DFT results

Measurements on TiRh3 (Pm-3m) find a Debye temperature of 526 K (calorimetric). Calculations on L12 TiRh3 with SCAN yield a speed of sound for longitudinal waves of 6.53 km/s, a transverse speed of sound of 3.69 km/s and a ΘD of 506 K.
With an optimally tuned hybrid with spin-orbit coupling, we obtain for Bi2CdS4 (space group #12) (at the r2SCAN+rVV10 geometry) a computed band gap Eg of 1.54 eV.
Measurements on Dy4GaSbS9 (Aea2) find a = 13.476, b = 13.81, c = 14.011 Å (293 K, diffraction, on the paper's own axes). With RPBE, we obtain for Dy4GaSbS9 (space group #41) an a of 13.677 Å, a b-axis lattice constant of 14.078 Å and a unit-cell edge length c of 14.427 Å.
When HfN (Fm-3m) is measured, the shear modulus is 174 GPa (rock salt), the Young's modulus is 420 GPa (ceramic, 298 K, stoichiometric, porosity unknown), the Poisson's ratio is 0.25 (cubic), the C11 is 679 GPa (295 K, neutron scattering) and the C12 is 119 GPa (295 K, neutron scattering). With vdW-DF3-opt2, we obtain for rock salt HfN (space group #225) an isotropic modulus of rigidity of 160 GPa, an orientation-averaged Young's modulus of 405 GPa, a Poisson's ratio of a randomly oriented polycrystal of 0.263, an elastic stiffness c11 of 628 GPa, an elastic stiffness c12 of 114 GPa and an elastic stiffness c13 of 114 GPa.
Experimentally, V6O13 (C2/m) has a = 11.922, b = 3.68, c = 10.138 Å (on the paper's own axes). With optB86b-vdW, we obtain for V6O13 (space group #12) an a of 11.861 Å, a b-axis lattice constant of 3.673 Å, a unit-cell edge length c of 10.121 Å and a unit cell parameter beta of 100.73 deg.
When Cu2ZnSnSe4 (I-4) is measured, the formation enthalpy is -391.91 kJ/mol (298 K, calorimetry from elements). Calculations on Cu2ZnSnSe4 (space group I-42m) with B3LYP yield an E_form of -0.54 eV per atom.
With PBE, we obtain for melilite-type Sr2CdGe2OS6 an E_form of -1.23 eV per atom.
With RPBE, we obtain for (NH4)6Sb4(SO4)3F12 (space group #143) (remark: it relaxed far from the starting structure) a high-frequency dielectric constant ε∞ of 2.32.